TiCr₂ in Fd3̄m, no. 227
functional: r2SCAN
cell volume per atom: 13.2 A^3/atom
experiment: TiCr2 (P63/mmc): volume = 14.05 Å³/atom (diffraction)

La2Au8InAg in P-4m2, 1 + 1 superlattice
functional: PBEsol
cell volume per atom: 20.2 A^3/atom

Hf₂V₂FeRuNi₂ in Pmm2, no. 25, SL with (m, n) = (1, 1)
functional: r2SCAN
cell volume per atom: 14.0 A^3/atom

B2AsP in Pmc21
functional: PBEsol
cell volume per atom: 12.5 A^3/atom